With TASK, we obtain for Li$_2$BaNb$_2$O$_7$ (I4/mmm) a hole mass (harmonic mean over directions) of 1.610 m_e. With DD-r2SCANH, we obtain for C$_4$H$_{12}$Al$_2$B$_{12}$Cl$_{12}$ (P2$_1$/c) (under 2 GPa) a theoretical smallest direct gap of 5.794 eV. With SevenNet-l3i5 (machine-learned potential), we obtain for Ru$_2$Ni$_3$Ag$_3$ (Pmm2) a volume of 14.4 Å³/atom. Calculations on Ti$_2$InSi (P4/mmm) with PBEsol yield an energy of formation of -0.43 eV/atom. Calculations on Al$_4$NAs$_3$ (Amm2) (under 4 GPa) with LDA yield a density of states within about 0.2 eV of the Fermi level of 0.124 states/eV per atom. Calculations on SnGe$_4$C (P3m1) with PBEsol yield a volume of 21.0 Å³/atom. Calculations on C$_{10}$H$_{12}$N$_2$O$_8$S$_2$ (P-1) with vdW-DF-C09 yield a theoretical smallest direct gap of 3.055 eV. Measurements on C8H6BrN3O2 (P-1) at ambient pressure find a volume of 11.27 Å³/atom (298 K, diffraction). With r2SCAN+D3(BJ), we obtain for C$_8$H$_6$BrN$_3$O$_2$ (P-1) (under 2 GPa) a volume of 9.6 Å³/atom. With PBEsol, we obtain for YFeSi (Pnma) a density of states within about 0.4 eV of the Fermi level of 1.002 states/eV per atom. With AM05, we obtain for Li$_2$TaNbO$_6$ (Imm2) a theoretical smallest direct gap of 2.558 eV. With B1WC, we obtain for Ba$_2$Sr$_2$Se$_3$Te (I4/mmm) (under 6 GPa) a theoretical smallest direct gap of 2.330 eV. With r2SCAN+rVV10, we obtain for IrFeZn6 (Pmm2) (remark: not the ground state) a net moment of 0.29 μB/atom. Calculations on CH3Cl3Sn (Pnma) with r2SCAN+D3(BJ) yield a longest distance from Sn to its first shell of neighbours of 2.658 Å. With PET-OMat-S (machine-learned potential), we obtain for ThFe$_2$Si$_2$ (I4/mmm) (-3.6% [100] uniaxial strain, lateral dimensions fixed) a lowest optical phonon at the zone centre (negative if imaginary) of 137.6 cm⁻¹. Calculations on Al$_5$As$_4$Sb (I-4) (uniaxial [001] strain of +2.25%) with HSE06 yield a mean electron mass of 0.32 m_e. With PBEsol, we obtain for PtAuSe2 (P2/m) a volume of 21.8 Å³/atom. Calculations on Ga$_2$STe$_2$ (C2/m) with r2SCAN+D3(BJ) yield a hole mass (harmonic mean over directions) of 0.405 m_e. Calculations on Mg$_2$Ta$_2$O$_7$ (C2/m) (uniaxial [100] strain of -0.5%) with r²SCAN yield a volume of 13.5 Å³/atom. With r²SCAN, we obtain for TaMnNi$_2$ (P4/mmm) an energy of formation of -0.20 eV/atom. With PBEsol, we obtain for PdAs$_2$O$_6$ (P-31m) ((10-10) biaxial strain, ε = -1%) a density of states within about 0.2 eV of the Fermi level of 0.434 states/eV per atom, an energy relative to the unstrained cell of 1.697 meV/atom and a mean in-plane stress, positive in tension of -2.440 GPa. With PBEsol, we obtain for RuIrCo (P3m1) (under 4 GPa) a volume of 12.6 Å³/atom. Calculations on Li$_3$CoC$_4$ (Immm) with HSEsol yield a density of states within about 0.2 eV of the Fermi level of 0.046 states/eV per atom, a spin polarisation near the Fermi level of -1.99 % and a largest spin moment on one atom of 0.472 μB. Experimentally, unstrained Li2O (cubic, Fm-3m) has a refractive index of 1.644 (at 589 nm, 298 K). Calculations on anticotunnite Li$_2$O ((100) biaxial strain, ε = +1.5%) with HSE06+BSE yield a binding energy of the lowest direct exciton of 1.011 eV, an energy of the lowest bright exciton of 6.190 eV and a refractive index at 589 nm with excitons of 1.871. With r²SCAN, we obtain for SrMoO4 (C2/c) (on the lattice of HgMoO4) a hole mass (harmonic mean over directions) of 1.718 m_e. Calculations on NbW$_4$Mo$_5$ (P4/mmm) with r²SCAN yield a lattice constant a of 3.169 Å, a lattice constant c of 15.86 Å, a density of 13.63 g/cm³ and a mean distance to the nearest neighbour of 2.737 Å. With GAM, we obtain for Hf$_2$Ta$_5$ (I4/mmm) a density of states within about 0.2 eV of the Fermi level of 1.520 states/eV per atom. With PBEsol, we obtain for AlIn3S4 (Cc) a volume of 22.4 Å³/atom. When C5H4O3 (P21/c) at ambient pressure is measured, the volume is 10.32 Å³/atom (293 K, diffraction). With r2SCAN+D4, we obtain for C$_5$H$_4$O$_3$ (P2$_1$/c) (under 2 GPa) a volume of 8.7 Å³/atom. With LDA, we obtain for AgCu (R-3m) (uniaxial [0001] strain of -1.5%) a density of states within about 0.2 eV of the Fermi level of 0.291 states/eV per atom and a mean Fermi velocity of 12.04 10⁵ m/s. With GW (G₀W₀@HSE06), we obtain for C$_3$H$_{12}$AlN (R3m) a theoretical band gap of 9.17 eV. Calculations on Ta$_2$FeSi$_2$ (P4/mbm) (under 4 GPa) with PET-OMat-S (machine-learned potential) yield a volume of 14.0 Å³/atom. With PET-OMat-S (machine-learned potential), we obtain for Co$_6$HfTaTiSi$_6$ (Fmm2) an energy of formation of -0.62 eV/atom.